Calculated properties

compound  space group  system  method  remark  result  expt.
hcp cadmium metal  -  uniaxial [11-20] strain of +2.25%, laterally clamped  PET-MAD-S 1.6 (machine-learned potential)  -  lowest optical phonon at the zone centre (negative if imaginary) 29.41 cm⁻¹  -
VNbO4  Cmmm  -  SCAN  doubtful: it includes the strain energy of another functional's geometry  energy of formation -2.8 eV/atom  -
Bi6Se2Te7  C2/m  -  rSCAN  -  hole mass (harmonic mean over directions) 0.204 m_e  -
WS3  Pm-3m  +4.5% biaxial strain in the (001) plane  optB88-vdW  doubtful  energy relative to the unstrained cell 63.84 meV/atom  -
Co3In2Te2  R-3m  -  PET-OMat-S (machine-learned potential)  -  energy of formation 0.0 eV/atom  -
Mg2SnGeO6  R3  applied [1-100]–[0001] shear of +6.75%  LDA  -  energy relative to the unstrained cell 12.05 meV/atom; shear stress 5.407 GPa  -
MoAg6  Fm-3m  -1.5% [111] uniaxial strain  WC  -  net moment 0.6 μB/atom  -
MoSiC2  P3m1  +3% biaxial strain in the (11-20) plane  PET-MAD-S 1.6 (machine-learned potential)  -  energy relative to the unstrained cell 27.89 meV/atom; mean in-plane stress, positive in tension 12.91 GPa  -
tungstic oxide (WO3)  Pm-3m  uniaxial [001] strain of +1.6%, laterally clamped  LDA  -  mean distance to the nearest neighbour 1.901 Å; shortest distance from W to its first shell of neighbours 1.893 Å; longest distance from W to its first shell of neighbours 1.923 Å  -
SrCaZr2O6  I-42m  -  rigid-ion Morse (force field)  -  volume 14 Å³/atom  -
Al4Te2SeS  P3m1  -  SevenNet-0+D3(BJ) (machine-learned potential)  -  shear modulus (Hill average) 13.47 GPa; Young's modulus (Hill average) 35.64 GPa; elastic constant C11 66.58 GPa; elastic constant C12 29.66 GPa; elastic constant C13 20.43 GPa; elastic constant C33 41.01 GPa  -
NaCl-type cesium fluoride  -  +3% equibiaxial strain in (001)  MACE-MPA-0 (machine-learned potential)  without LO-TO splitting  top optical phonon 125 cm-1  CsF (Fm-3m): highest zone-centre phonon = 127 cm⁻¹ (film, far-infrared transmission)